DFT results

- B1 lithium bromide: DFT (LDA) (remark: without LO-TO splitting) highest Γ-point phonon frequency 196 cm^-1; vs expt.: LiBr (Fm-3m): highest zone-centre phonon = 171 cm⁻¹ (film, 295 K, far-infrared transmission minimum)
- ordered Ge0.5Si0.5O2 [Cmmm, #65], [001] axis strained by +2.4%, remaining dimensions unchanged: DFT-PBEsol E_strained − E_unstrained 8.744 meV atom⁻¹, uniaxial stress (tension positive) 13.58 GPa
- NbTiO4 [Cmmm, #65]: DFT-PBE lowest zone-center optical phonon frequency (negative if imaginary) 118.2 cm^-1
- Al3NP2 [P3m1, #156]: SevenNet-l3i5+D3(BJ) (machine-learned potential) lowest zone-center optical phonon frequency (negative if imaginary) 77.57 cm^-1
- SrCaTi2O6 [Fm-3m, #225]: MACE-MPA-0 (machine-learned potential) Hill-averaged shear modulus G_H 105.7 GPa, isotropic Young's modulus in the Voigt–Reuss–Hill (VRH) scheme 264.6 GPa, second-order elastic constant C11 323.0 GPa, second-order elastic constant C12 105.3 GPa, second-order elastic constant C44 103.6 GPa, ν (Hill average) 0.252
- CdMg4S5 [P3m1]: PET-OMat-S (machine-learned potential) Hill-averaged shear modulus G_H 18.94 GPa, isotropic Young's modulus in the Voigt–Reuss–Hill (VRH) scheme 50.88 GPa, second-order elastic constant C11 80.69 GPa, second-order elastic constant C12 45.33 GPa, second-order elastic constant C13 37.93 GPa, second-order elastic constant C33 83.19 GPa
- ordered PbS0.5Se0.5 [R-3m, #166]: DFT-HSE06 calculated energy gap 0.72 eV; vs expt.: PbS0.5Se0.5 (alloy, Fm-3m): band gap = 0.33 eV (300 K)
- ZrTa4W3C8 [R3m, #160], (0001) in-plane biaxial strain of -1.6%: PET-MAD-S 1.6 (machine-learned potential) mean atomic volume 10.9 Å3/atom
- YCo3 [R-3m], -1.6% biaxial strain in the (0001) plane: DFT-PBEsol (0001) out-of-plane strain 1.474 %
- InAlN2 [P3m1], +1.6% biaxial strain in the (0001) plane: DFT-PBEsol E_strained − E_unstrained 6.239 meV atom⁻¹, avg. in-plane stress (+ = tension) 4.790 GPa
- TiW [Cmmm], +1% biaxial strain in the (010) plane: DFT-PBE mean atomic volume 16.3 Å3/atom
- Al3B5C [Amm2], +3% biaxial strain in the (001) plane: DFT-PBE density of states N(E) averaged over approximately E_F ± 0.2 eV 0.183 states/eV per atom, E_strained − E_unstrained 17.63 meV atom⁻¹, avg. in-plane stress (+ = tension) 10.39 GPa
- TiAuCu2 [P4/mmm], -3% biaxial strain in the (001) plane, other dimensions held: DFT-PBEsol density of states N(E) averaged over approximately E_F ± 0.2 eV 0.776 states/eV per atom, DOS spin polarization near E_F 20.40 %, maximum atom-resolved spin moment 0.313 μ_B, E_strained − E_unstrained 29.27 meV atom⁻¹, avg. in-plane stress (+ = tension) -11.65 GPa
- Li12CrMoN8 [P-4m2]: PET-OMat-S (machine-learned potential) formation energy from the elements -0.78 eV/atom
- Hf2TiO6 [Immm, #71], at the lattice parameters of Hf2ZrO6: PBE0 calculated minimum direct band gap 3.832 eV
- ordered Rb0.5Li0.5Se [P63/mmc, #194]: DFT-PBEsol conduction-band effective mass 0.61 mₑ
- TlGaBi2 [P4/mmm]: DFT-PBE (remark: doubtful) Fermi-surface average of v_F 6.068 10⁵ m/s
- PbCaNb2O6 [P4/mmm, #123]: DFT-PBEsol theoretical density 6.811 g cm⁻³, average nearest-neighbor distance 2.158 Å, a-axis length 4.005 Å, c-axis lattice parameter 8.043 Å, mean bond length between the Pb site and its 12 nearest neighbours 2.882 Å
- aluminum tantalate [Cmmm, #65]: DFT-HSE06 calculated minimum direct band gap 3.399 eV
- InAl4BN6 [P3m1, #156]: DFT-PBEsol mean atomic volume 10.5 Å3/atom
- RuMoP [P-62m, #189]: MACE-MPA-0 (machine-learned potential) (remark: doubtful: it relaxed to a cell whose proportions differ from the given one's by over 8%) formation energy from the elements -0.26 eV/atom
- ordered SnS1.5Se0.5, ultrathin sheet: DFT-PBEsol calculated energy gap 1.06 eV
- Ti2CdSi [Pmmm, #47]: DFT-PBEsol mean atomic volume 16.0 Å3/atom
- WMoIrCoCu4 [Amm2, #38], (001) in-plane biaxial strain of +0.5%: DFT-PBEsol mean atomic volume 12.8 Å3/atom
- kesterite-type Cu2ZnSiTe4: DFT-PBEsol theoretical density 5.850 g cm⁻³, average nearest-neighbor distance 2.546 Å, a-axis length 5.934 Å, c-axis lattice parameter 11.79 Å, mean bond length between the Te site and its 4 nearest neighbours 2.564 Å; vs expt.: Cu2ZnSiTe4 (stannite, I-42m): density = 5.77 g/cm³ (300 K, X-ray)
- KSrCO3F [P-6m2, #187], +4.5% [0001] uniaxial strain: GW (G0W0@PBE) calculated energy gap 6.66 eV; vs expt.: unstrained KSrCO3F (P-6m2): optical gap = 6.36 eV (single crystal, UV transmission cut-off wavelength)
- MoSSe [P-6m2, #187], -1.5% [11-20] uniaxial strain: GFN1-xTB (tight binding) mean atomic volume 18.8 Å3/atom
- ordered Mg0.5Zn0.5O [P4/mmm, #123]: r2SCANh calculated energy gap 3.27 eV; vs expt.: Mg0.5Zn0.5O (alloy): band gap = 4.5 eV (film)
- SnZnSSe [P-6m2, #187]: HSEsol calculated minimum direct band gap 1.587 eV
- Pb2HfTiO6 [P4mm, #99], (100) in-plane biaxial strain of +0.75%: MACE-MPA-0 (machine-learned potential) mean atomic volume 14.1 Å3/atom
- K3Cd2Cl7 [I4/mmm, #139], (100) in-plane biaxial strain of -2.25%: DFT-PBE mean atomic volume 29.3 Å3/atom
- ordered W0.25Mo0.75N [P63mc, #186], 7.5 GPa: DFT-r2SCAN volumetric change -1.999 %